| crystal | symmetry | case | method | remark | result | experiment |
|---|---|---|---|---|---|---|
| MgZnSe2 | Pmn21 | at 300 K | r2SCAN+rVV10 | - | a-axis phonon thermal conductivity κ_ph 14 W/(m·K); b-axis lattice thermal conductivity 12 W/(m·K); lattice thermal conductivity κ_l in the c direction 12 W/(m·K) | - |
| H6O2ZrF6 | #15 | - | r2SCAN+rVV10 | - | specific heat at constant volume at 298 K 0.869 kJ/(kg K) | - |
| α-dilithium oxide | - | - | hybrid DFT (HSE06) | - | electronic contribution to the dielectric constant 2.69; refr. index 1.64; birefringence Δn 0.000; reflectivity below the band gap 0.059; electronic polarizability 2.06 Å³ per formula unit | electronic permittivity 2.68 (infrared reflectivity), refractive index 1.644 (antifluorite (C1), at 589 nm) |
| CdCl2-type cobaltous chloride | - | - | r2SCAN+U+rVV10 | without LO-TO splitting | highest Γ-point phonon frequency 256 1/cm | - |